First-principles data

In2Al4As5Sb (space group No. 156)
functional: PET-MAD-S 1.6 (machine-learned potential)
volume per atom: 26 A^3/atom

FeMnPt3Ni (space group No. 99), at 6 GPa
functional: PBEsol
remark: not the ground state
volume per atom: 13 A^3/atom

CdZn2STe2 (space group No. 21)
functional: r2SCAN
volume per atom: 25 A^3/atom

WPd8 (space group No. 139)
functional: r2SCAN
volume per atom: 15 A^3/atom

CsLiTeBr4Cl2 (space group C2), at 2 GPa
functional: PET-OMAD-S (machine-learned potential)
volume per atom: 31 A^3/atom

B5PAs3Sb (space group No. 160), (10-10) plane strained biaxially by +2%
functional: MACE-MPA-0 (machine-learned potential)
volume per atom: 15 A^3/atom

ScNbCu4Ga2 (space group No. 123)
functional: MACE-MPA-0 (machine-learned potential)
volume per atom: 15 A^3/atom

C12H14N4O2 (space group No. 14), at 6 GPa
functional: HSE06+D3
volume per atom: 7 A^3/atom
measured: C12H14N4O2 (P21/c) at ambient pressure: volume = 9.33 Å³/atom (288 K, diffraction)

Cu3NbO4 (space group No. 121)
functional: HSE06
volume per atom: 13 A^3/atom

VNi (space group No. 38)
functional: SevenNet-0 (machine-learned potential)
volume per atom: 12 A^3/atom

C7H3IN4 (space group No. 4), at 3 GPa
functional: PET-OMAD-S+D3(BJ) (machine-learned potential)
volume per atom: 11 A^3/atom
measured: C7H3IN4 (P21) at ambient pressure: volume = 13.22 Å³/atom (100 K, diffraction)

AgNbO3 (space group No. 148)
functional: r2SCAN
volume per atom: 13 A^3/atom
measured: AgNbO3 (Pbcm): volume = 12.15 Å³/atom (292 K, diffraction)

delafossite CuScO2 (space group R-3m)
functional: SevenNet-l3i5 (machine-learned potential)
volume per atom: 13 A^3/atom
measured: volume = 12.75 Å³/atom (diffraction)

ZrSPo (space group No. 62), +2% uniaxial strain parallel to [100]
functional: vdW-DF2
volume per atom: 32 A^3/atom

Mg3HgZnS5 (space group No. 160), (11-20) plane strained biaxially by +0.5%
functional: PBEsol
volume per atom: 23 A^3/atom

Ag2CuAl2 (space group No. 139)
functional: SevenNet-0 (machine-learned potential)
volume per atom: 16 A^3/atom

Ta2WB6 (space group R-3m), +1% uniaxial strain along [11-20]
functional: r2SCAN
volume per atom: 9 A^3/atom

Cu8Ge (space group No. 139), (001) plane strained biaxially by +0.5%
functional: PET-MAD-S 1.6 (machine-learned potential)
volume per atom: 12 A^3/atom

La4GeAsTe2 (space group No. 10)
functional: r2SCAN
volume per atom: 32 A^3/atom

Ga5Al3Te3Se5 (space group No. 156)
functional: rev-vdW-DF2
volume per atom: 27 A^3/atom

In3Ga2As3Sb2 (space group No. 44), +1.5% uniaxial strain parallel to [010]
functional: r2SCAN
volume per atom: 29 A^3/atom

CrCoPt6 (space group No. 99)
functional: PBEsol
volume per atom: 14 A^3/atom

Bi2Se2ICl (space group No. 156)
functional: r2SCAN+D3(BJ)
volume per atom: 32 A^3/atom

AlB2-type ZrB2 (space group P6/mmm)
functional: MS-PBEl
volume per atom: 10 A^3/atom
measured: volume = 10.18 Å³/atom (diffraction)